formula, symmetry, system, experiment, functional, result
δ-dinickel silicide, -, -, "a = 5.001, b = 3.727, c = 7.054 Å (powder, Guinier X-ray diffraction, on the paper's own axes), density = 7.2 g/cm³ (290 K)", DFT-PBE, cell length a 5.013 Å; unit-cell parameter b 3.733 Å; lattice constant c 7.080 Å; D_calc 7.295 g/cm^3; average nearest-neighbor distance 2.324 Å; minimum distance between any two atoms 2.312 Å
In5GaSe6, Cm, -, -, r²SCAN+D3(BJ), cell length a 20.37 Å; unit-cell parameter b 3.974 Å; lattice constant c 9.549 Å; D_calc 5.385 g/cm^3; average nearest-neighbor distance 2.594 Å; conventional unit cell angle β 116.9 degrees
RuAl, -, "(110) film, about 12 Å thick", -, DFT (LDA), cell length a 2.955 Å; unit-cell parameter b 4.179 Å; average nearest-neighbor distance 2.548 Å; thickness between the outermost atoms 10.44 Å
WMo7N8, P-6m2, "B_N (site 4 of 4), 12.5% B-doped", -, DFT-PBEsol, cell length a 2.846 Å; lattice constant c 22.79 Å; mean dopant-site bond length (CN = 6) 2.213 Å; relative variation of the volume per atom 1.536 %
NbSi3C4, P3m1, -, -, DFT-PBE, cell length a 3.158 Å; lattice constant c 10.64 Å; D_calc 4.071 g/cm^3; average nearest-neighbor distance 1.926 Å; mean separation ⟨d⟩ between niobium and its 4 closest neighbors 2.080 Å
AgCuAl2, P4mm, -, -, DFT-PBEsol, cell length a 2.800 Å; lattice constant c 7.578 Å; D_calc 6.298 g/cm^3; average nearest-neighbor distance 2.663 Å; minimum distance between any two atoms 2.550 Å
trisodium orthovanadate, I-42m, "Zr_V, 1 in every 4 substituted", -, DFT (r2SCAN), cell length a 5.020 Å; lattice constant c 9.678 Å; mean dopant-site bond length (CN = 4) 1.964 Å; relative variation of the volume per atom 3.569 %
gold, I4/mmm, biaxially strained by +1.6% in the (001) plane, -, DFT-PBEsol, cell length a 2.931 Å; lattice constant c 3.959 Å
CoAg, P-6m2, -, -, DFT (LDA), cell length a 2.639 Å; lattice constant c 4.402 Å; D_calc 10.44 g/cm^3; average nearest-neighbor distance 2.639 Å; mean separation ⟨d⟩ between silver and its 12 closest neighbors 2.658 Å
CdZn4S4Te, R3m, -, -, DFT-PBE, cell length a 3.983 Å; lattice constant c 50.06 Å
In2PSb, P3m1, -, -, DFT-PBE, cell length a 4.441 Å; lattice constant c 7.333 Å; D_calc 5.069 g/cm^3; average nearest-neighbor distance 2.661 Å; mean separation ⟨d⟩ between phosphorus and its 4 closest neighbors 2.651 Å
cesium titanium(IV) chloride, Fm-3m, "O_Cl, 1 in every 24 substituted", -, DFT-PBEsol, cell length a 10.14 Å; average distance from the dopant site to its nearest neighbor 1.651 Å; relative variation of the volume per atom -1.022 %
HfZr2N3, P-3m1, -, -, DFT-PBEsol, cell length a 3.205 Å; lattice constant c 7.868 Å; D_calc 9.559 g/cm^3; average nearest-neighbor distance 2.254 Å; minimum distance between any two atoms 2.243 Å
niobium monophosphide, I41md, "As_P, biaxial ε∥ = -2% on (001), doping level 1/18", -, DFT-PBE, cell length a 3.276 Å; lattice constant c 11.73 Å; mean dopant-site bond length (CN = 6) 2.569 Å; relative variation of the volume per atom 0.376 %
Ti2CrN3, P-3m1, -, -, DFT-PBE, cell length a 2.999 Å; lattice constant c 7.181 Å
MnNi3Al4, P4/mmm, "Ge_Al (8-fold site), 12.5% Ge-doped", -, DFT-PBEsol, cell length a 2.816 Å; lattice constant c 12.08 Å; mean dopant-site bond length (CN = 8) 2.468 Å; relative variation of the volume per atom 0.308 %
W2S3Se, P-6m2, "Cl_Se, 25% Cl-doped", -, PBE+D3(BJ), cell length a 3.171 Å; lattice constant c 24.70 Å; mean dopant-site bond length (CN = 3) 2.586 Å; relative variation of the volume per atom -0.347 %
CdHgCa2S4, P3m1, -, -, DFT-PBE, cell length a 4.352 Å; lattice constant c 14.08 Å
TiVO4, Cmmm, "Ga_Ti, 1 in every 4 substituted", -, DFT-PBE, cell length a 6.480 Å; unit-cell parameter b 6.584 Å; lattice constant c 2.900 Å; mean dopant-site bond length (CN = 6) 2.001 Å; relative variation of the volume per atom -0.683 %
anhydrous lithium hydroxide, P4/nmm, "Mn_Li, 1 in every 16 substituted", -, rev-vdW-DF2, cell length a 3.543 Å; lattice constant c 4.361 Å; mean dopant-site bond length (CN = 4) 2.153 Å; relative variation of the volume per atom 2.917 %
Ta2Nb3CN4, P3m1, "Si substituting for C, 1 in 4", -, DFT-PBE, cell length a 2.997 Å; lattice constant c 14.56 Å; mean dopant-site bond length (CN = 6) 2.378 Å; relative variation of the volume per atom 2.498 %
AuCuAl2O4, P-6m2, -, -, DFT (r2SCAN), cell length a 2.875 Å; lattice constant c 11.76 Å
LaRuSi, P4/nmm, "Ge_Si, 1 in every 8 substituted", -, DFT-PBE, cell length a 4.265 Å; lattice constant c 7.165 Å; mean dopant-site bond length (CN = 4) 2.533 Å; relative variation of the volume per atom 0.451 %
NaFeO2, C2/m, "Ba substituting for Na, 1 in 8", -, DFT-PBE, cell length a 5.446 Å; unit-cell parameter b 3.057 Å; lattice constant c 5.785 Å; mean dopant-site bond length (CN = 6) 2.539 Å; relative variation of the volume per atom 5.081 %
wurtzite InN, P63mc, under -1.5% of biaxial strain in the (0001) plane, "unstrained InN (hexagonal, P63mc): a = 3.533, c = 5.693 Å", DFT-PBEsol, cell length a 3.478 Å; lattice constant c 5.793 Å
In2GaAlP4, Cm, -, -, DFT (r2SCAN), cell length a 13.31 Å; unit-cell parameter b 4.008 Å; lattice constant c 6.976 Å; D_calc 4.079 g/cm^3; average nearest-neighbor distance 2.412 Å; conventional unit cell angle β 99.88 degrees
Sn3Ge3N8, P-6, -, -, DFT-PBEsol, cell length a 8.411 Å; lattice constant c 3.243 Å
Be2Si2As3P, Pm, "Ga_Si (next to 2 As and 2 P), 1 in every 8 substituted", -, DFT-PBEsol, cell length a 6.459 Å; unit-cell parameter b 3.721 Å; lattice constant c 6.443 Å; mean dopant-site bond length (CN = 4) 2.413 Å; relative variation of the volume per atom 0.587 %
NaLiNb2O6, R3, "Pb_Li, 1 in every 4 substituted", -, DFT-PBEsol, cell length a 5.464 Å; lattice constant c 13.75 Å; mean dopant-site bond length (CN = 6) 2.539 Å; relative variation of the volume per atom 4.289 %
InGaO3, P1, "Hg_Ga (4-fold site), 1 in every 6 substituted", -, DFT-PBE, cell length a 3.278 Å; unit-cell parameter b 6.578 Å; lattice constant c 6.417 Å; mean dopant-site bond length (CN = 4) 2.220 Å; relative variation of the volume per atom 2.500 %
rock-salt stannous selenide, -, "Cd_Sn, 1 in every 16 substituted", -, DFT-PBEsol, cell length a 5.931 Å; mean dopant-site bond length (CN = 6) 2.890 Å; relative variation of the volume per atom -0.773 %
In5P3Bi2, I-4m2, "Si_In (site 3 of 3), 10% Si-doped", -, DFT (r2SCAN), cell length a 4.402 Å; lattice constant c 30.60 Å; mean dopant-site bond length (CN = 4) 2.494 Å; relative variation of the volume per atom -2.400 %